DFT results

intermetallic PtPdAgGa in P4mm / r2SCAN / E_form: -0.45 eV per atom
lanthanum palladium silicide LaPdSi in P6̄m2, +2.4% strain along [11̄00], no Poisson relaxation / HISS+SOC / calculated band gap: 0.00 eV
Sr₄GeSn in R3̄m / PET-OMAD-S (machine-learned potential) (remark: without LO-TO splitting) / highest-frequency Γ mode without LO–TO splitting: 123 cm-1
intermetallic Hf₄RhZn in P4/mmm, (001) plane strained biaxially by +1% / r2SCAN+SOC / mean density of states in a window of roughly ±0.2 eV centred on E_F: 0.558 states/eV per atom / energy difference ΔE with respect to the unstrained lattice: 2.234 meV atom⁻¹ / mean biaxial stress (tension positive): 1.931 GPa
Al₃BN₄ in P4̄3m, (110) plane strained biaxially by +1% / r2SCAN+D4 / calculated E_g (direct): 3.839 eV
Mg2CdCuS4 in R3m / HSE06 / mean density of states in a window of roughly ±0.2 eV centred on E_F: 0.433 states/eV per atom
yttrium scandium aluminum nitride Y₂ScAlN₄ in Pmmm / WC / conduction-band effective mass: 0.20 m_0
BiTaO4 in I41/a / r2SCAN+D3(BJ) / calculated E_g (direct): 4.015 eV [experiment: BiTaO4 (P-1): band gap = 2.77 eV (powder, UV-visible diffuse reflectance)]